Calculated properties

| compound | space group | system | functional | remark | result | measured |
|---|---|---|---|---|---|---|
| lithium silver selenide (LiAgSe) | #129 | - | r²SCAN | - | theoretical density 5.47 g/cc; energy relative to competing phases 18 meV per atom; atomization energy per atom 3.09 eV atom⁻¹ | - |
| monoclinic samarium dititanate | - | - | HSE06 | 4f levels left out | calculated minimum direct band gap 4.61 eV | Sm2Ti2O7 (Fd-3m): band gap 3.5 eV |
| lutetium osmium silicide (LuOsSi) | #62 | - | r²SCAN | - | solar-weighted absorptance of a planar surface 51 %; −ε_1/ε_2 at 633 nm 0.00; R(633 nm) 45 %; visible light transmission (VLT) at 10 nm film thickness 30 % | - |
| potassium zinc oxide (K2ZnO2) | #72 | - | a calculation of effective masses (r2SCAN on HSE06's structure, without spin-orbit coupling) | - | average hole effective mass (r2SCAN) 5.38 m_e; conduction-band density of states effective mass 0.39 m_e; effective electron mass m_n* in the direction of lowest mass 0.35 m_e; largest principal value of the conduction-band effective mass tensor 0.45 m_e; energy separation to the next conduction band at the CBM 3.50 eV; hole density-of-states effective mass 7.82 m_e | - |
| sodium tantalum oxide (Na5TaO5) | #15 | - | r²SCAN | - | largest principal effective mass of holes 36.63 m_e; splitting between the top two valence bands at the VBM 0.11 eV; minimum energy separation to the next conduction band for states near the CBM 0.89 eV; closest approach in energy of the top valence band to the next lower band around the VBM 0.00 eV; absolute CBM offset between spin channels 0.00 eV; magnitude of the exchange splitting of the valence band edge 0.00 eV | - |
| GaNaGeSe4 | #82 | - | r2SCAN+rVV10 | - | net spin moment 0.0 μ_B/atom | - |
| yttrium niobate | #13 | - | HSE06 | - | volume per atom 12 Å^3/atom | YNbO4 (C2/c): volume 12.22 Å³/atom (diffraction) |
| titanium beryllium silicide (TiBeSi) | #187 | - | r²SCAN | - | minimum over directions of the r2SCAN phonon-limited resistivity ρ at 300 K 11.50 μΩ·cm; resistivity ratio of the least conductive to the most conductive direction at the r2SCAN level 1.28; electrical resistivity due to phonon scattering at 77 K, calculated with Ziman's formula and the r2SCAN functional 0.95 μΩ·cm; phonon-limited temperature coefficient of resistivity α (r2SCAN, 300 K) 0.44 % per K; Drude scattering time τ at 300 K 36.1 fs; plasma energy ħω_p (r2SCAN) 3.17 eV | - |
| WO3 | P4/nmm | - | r2SCAN+D4 | or more | largest principal value of the conduction-band effective mass tensor 50 m_e; largest principal effective mass of holes 50 m_e | WO3 (P21/c): electron mass 0.9 m_e (298 K, approximate value) |
| calcium gallium aluminum oxide (Ca4Ga3Al3O13) | #218 | - | r²SCAN | - | hydrostatic piezoelectric charge coefficient 0.0 pC/N; largest shear component of the piezoelectric tensor d_ij 8.0 pC/N; maximum thickness-shear electromechanical coupling coefficient k² 3.6 % | - |
| austinite (calcium zinc arsenate hydroxide) | - | - | r2SCAN+rVV10 | - | pressure coefficient of the mean refractive index 2.65 10⁻³ per GPa; maximum stress-optic constant C 3.8 per TPa; largest longitudinal-mode acousto-optic figure of merit 0.88 10⁻¹⁵ s³/kg; maximum Brillouin figure of merit n⁷p²/(ρv) 58.0 10⁻⁹ m² s/kg | - |
| Ti3Bi2As2O12 | #146 | - | r²SCAN | - | calculated minimum direct band gap 2.67 eV | - |
| half-Heusler SnInLi | #216 | - | r²SCAN | - | net spin moment 0.0 μ_B/atom | - |
| potassium copper selenide (KCu3Se2) | #12 | - | r²SCAN | - | net spin moment 0.0 μ_B/atom | - |
| ZrHfO2Se2 | #146 | - | r²SCAN | - | theoretical density 7.72 g/cc; energy relative to competing phases 70 meV per atom; atomization energy per atom 6.42 eV atom⁻¹ | - |
| radium strontium iodide (Ra2SrI6) | #71 | - | r2SCAN+rVV10 | - | volume per atom 47 Å^3/atom | - |
| actinium platinum hydride (AcPtH2) | #166 | - | r²SCAN | - | theoretical density 10.22 g/cc; atomization energy per atom 4.28 eV atom⁻¹; electronic density of states at the Fermi level N(E_F) 0.332 per eV per atom | - |
| sodium cobalt hydride (Na3CoH6) | #148 | - | r²SCAN | - | heat of formation -0.3 eV atom⁻¹ | - |
| potassium platinum phosphide (KPtP) | #198 | - | r²SCAN | - | heat of formation -0.8 eV atom⁻¹ | - |
| K2CdTe2O6 | #166 | - | r²SCAN | - | theoretical density 4.57 g/cc; atomization energy per atom 3.65 eV atom⁻¹ | - |
| Cs2CeBr6 | P-31m | - | r2SCAN+rVV10 | - | heat of formation -1.9 eV atom⁻¹ | - |
| rock-salt lanthanum monotelluride | #225 | - | r²SCAN | - | volume per atom 34 Å^3/atom | volume 33.22 Å³/atom (diffraction) |
| stishovite (SiO2) | P42/mnm | - | r²SCAN | - | net spin moment 0.0 μ_B/atom | - |
| lead tin sulfide (Pb3SnS4) | #160 | - | r²SCAN | - | volume per atom 27 Å^3/atom | - |
| Ti6NbMo intermetallic | #166 | - | r²SCAN | - | theoretical density 5.81 g/cc; energy relative to competing phases 80 meV per atom; atomization energy per atom 4.98 eV atom⁻¹; electronic density of states at the Fermi level N(E_F) 1.42 per eV per atom | - |
| MoTaSe3Cl | #156 | - | r2SCAN+D4 | - | hole effective mass in the lightest direction 1.43 m_e; splitting between the top two valence bands at the VBM 1.17 eV; average in-plane hole effective mass 1.43 m_e | - |
| lithium sodium sulfate | #82 | - | HSE06 | - | heat of formation -1.9 eV atom⁻¹ | - |
| nickel iron germanide (Ni2FeGe) | #123 | - | r²SCAN | - | theoretical density 8.84 g/cc; atomization energy per atom 4.60 eV atom⁻¹; electronic density of states at the Fermi level N(E_F) 0.343 per eV per atom | - |
| Ag7BiO8 | Fm-3m | - | r²SCAN | - | current spin polarization P (majority minus minority) 0.0 %; ħω_p (minimum over directions) 4.61 eV; largest principal value of the plasma frequency tensor 4.61 eV; ρλ product 10.6 10⁻¹⁶ Ω m²; ρλ figure of merit along the optimum axis 10.6 10⁻¹⁶ Ω m²; product of bulk resistivity and mean free path along the least favourable axis 10.6 10⁻¹⁶ Ω m² | - |
| CdLu2O2Br4 | #164 | - | HSE06 | - | calculated minimum direct band gap 4.45 eV | - |
| calcium ruthenium hydride (Ca2RuH4) | #139 | temperature: 600, bands: hse06, doping: 21 | r2SCAN's bands fitted to HSE06's (with spin-orbit coupling) | - | bandgap of the input band structure (HSE06 with spin-orbit coupling, negative if the bands overlap) 0.23 eV | - |
| Cs2Sn2O3 | R-3m | - | HSE06 | - | calculated minimum direct band gap 1.69 eV | - |